Calculated properties

HSE03 run on ordered SnS₁.₅Se₀.₅ (P-1, #2), neutral sulfur interstitial, periodic cell with 24 atoms finished: calculated widest gap near the Fermi level = 0.799 eV, calculated gap between filled and empty levels = 0.799 eV
PET-MAD-S 1.6 (machine-learned potential) run on TiHfCN (P4/mmm, #123) finished: energy of formation = -1.52 eV/atom
DFT (PBEsol) run on r-BN (R3m, #160), isolated sheet, thickness of 2 layers (remark: doubtful) finished: ionization energy = 5.94 eV
MACE-MPA-0 (machine-learned potential) run on Sn3PbSi4C5Ge3 (Pm) finished: volume = 17.5 Å³/atom
DFT-LDA run on BaFe₂S₃ (Cmcm, #63) finished: calculated band gap = 0.00 eV; vs measured: band gap = 0.16 eV (Arrhenius fit of resistivity)
DFT (PBE) run on Si4GeC3 (P-43m) finished: density = 3.567 g/cm³, mean distance to the nearest neighbour = 2.005 Å, lattice constant a = 4.686 Å, mean distance from C to its 4 nearest neighbours = 1.975 Å, mean distance from Ge to its 4 nearest neighbours = 2.213 Å
DFT-LDA run on HfGeO₄ (Cmmm, #65) finished: bulk modulus = 250 GPa; vs measured: HfGeO4 (I41/a): bulk modulus = 242 GPa (high-pressure angle-dispersive powder X-ray diffraction)
DFT (PBE) run on YSc2In2N5 (Cm), O substituting for N (next to 3 In and 3 Sc), 1 in 15 finished: lattice constant a = 10.93 Å, lattice constant b = 3.307 Å, lattice constant c = 8.085 Å, mean distance from the doped site to its 6 nearest neighbours = 2.380 Å, change in volume per atom = 0.072 %